r2SCAN run on cubic HfZr₃N₄ in Pm3̄m, No. 221 finished: rigidity modulus = 161 GPa, elastic modulus = 403 GPa
r2SCAN run on beta-zinc diphosphide finished: rigidity modulus = 47 GPa, elastic modulus = 117 GPa [experiment: ZnP2 (P41212): shear modulus = 39.3 GPa (single crystal, ultrasonic velocities)]
r2SCAN run on tetragonal Be₂OS in I4̄2d, No. 122 finished: rigidity modulus = 97 GPa, elastic modulus = 238 GPa
r2SCAN run on Ti4PdZnGa10 in P4/mmm finished: rigidity modulus = 66 GPa, elastic modulus = 168 GPa
r2SCAN run on monoclinic Cu₁₁O₃ in C2/c, No. 15 finished: rigidity modulus = 15 GPa, elastic modulus = 43 GPa
r2SCAN run on tetragonal MnRhSb in P4/nmm, No. 129 finished: rigidity modulus = 31 GPa, elastic modulus = 83 GPa
r2SCAN+rVV10 run on tetragonal Th₁₃O₁₄Te₁₂ in I4/mmm, No. 139 finished: rigidity modulus = 51 GPa, elastic modulus = 127 GPa
r2SCAN run on monoclinic Co₅Ir₂ in C2/m, No. 12 finished: rigidity modulus = 104 GPa, elastic modulus = 270 GPa
r2SCAN run on tetragonal TbRuAsO in P4/nmm, No. 129 finished: rigidity modulus = 53 GPa, elastic modulus = 138 GPa
r2SCAN run on CaYAlO4 in Cmcm finished: rigidity modulus = 115 GPa, elastic modulus = 285 GPa
r2SCAN run on triclinic Li₆Pb₂O₇ in P1̄, No. 2 finished: rigidity modulus = 30 GPa, elastic modulus = 77 GPa
r2SCAN run on ZnAl3GeN5 in P21 finished: rigidity modulus = 120 GPa, elastic modulus = 301 GPa
r2SCAN run on monoclinic Rh₂Ir₂Si₃As in P2₁/c, No. 14 finished: rigidity modulus = 97 GPa, elastic modulus = 251 GPa
r2SCAN run on Ca5Ag2N4 in P4/ncc finished: rigidity modulus = 33 GPa, elastic modulus = 86 GPa
r2SCAN run on hexagonal YHf₃N₄ in P6₃/mmc, No. 194 finished: rigidity modulus = 163 GPa, elastic modulus = 400 GPa
r2SCAN run on orthorhombic Ba₃NTe in Cmcm, No. 63 finished: rigidity modulus = 11 GPa, elastic modulus = 27 GPa
r2SCAN run on tetragonal NiCu₂Be₂ in I4/mmm, No. 139 finished: rigidity modulus = 80 GPa, elastic modulus = 207 GPa
r2SCAN run on rhombohedral Li₃Ti₃Ta₅Ir₈Si₈ in R3m, No. 160 finished: rigidity modulus = 96.8 GPa, elastic modulus = 251 GPa
r2SCAN run on orthorhombic KSr₂Ir₆Si₆ in Fmmm, No. 69 finished: rigidity modulus = 82 GPa, elastic modulus = 191 GPa
r2SCAN+U run on Al2VO4 in P-4m2 finished: rigidity modulus = 105 GPa, elastic modulus = 270 GPa
r2SCAN+U+rVV10 run on MgV2F12 in P21 finished: rigidity modulus = 15 GPa, elastic modulus = 36 GPa
r2SCAN+U run on Co(IO3)2 in P3 finished: rigidity modulus = 23 GPa, elastic modulus = 57 GPa
r2SCAN run on monoclinic LiTiTa₃N₅ in C2/m, No. 12 finished: rigidity modulus = 198 GPa, elastic modulus = 482 GPa
r2SCAN run on TiSn3Ge4O12 in R-3 finished: rigidity modulus = 26 GPa, elastic modulus = 63 GPa